Simulation summary

At the PET-OMat-S (machine-learned potential) level, Sn3As4 (P63/m) shows an elastic constant C44 of 8.64 GPa.

At the EAM (force field) level, FeCo2Ni (C2/m, no. 12) shows a softest optical mode frequency at q = 0 (negative if unstable) of 12.06 1/cm.

According to HSE06@PBE, Na3AlCSe (Ima2, no. 46) has a calculated VBM–CBM gap of 1.2 eV.

At the PBE level, Cs4BiNbCl12 (R-3m, no. 166) shows a hole effective mass mh* harmonically averaged over directions of 3.353 m0.

At the LDA level, a freestanding sheet of Sb2S3 (diantimony trisulfide) (+2% in-plane uniaxial strain perpendicular to the shortest lattice vector, other dimensions fixed) shows an electron effective mass m* of 0.21 m0.

According to HSEsol, Pb2SSe (P4/mmm, no. 123) (4 GPa) has a calculated direct gap Eg,dir of 0.412 eV. As measured, PbS0.5Se0.5 (alloy, Fm-3m) at ambient pressure has a band gap of 0.33 eV (300 K).

According to PBEsol, BaRhAgIn2 (I4mm, no. 107) has a cell volume per atom of 24 Å³/atom.

At the GW (G₀W₀@PBE) level, c-boron nitride (-2% isotropic strain within the (001) plane) shows a calculated VBM–CBM gap of 5.8 eV. Measurements on unstrained BN (cubic, F-43m) find a band gap of 6.4 eV.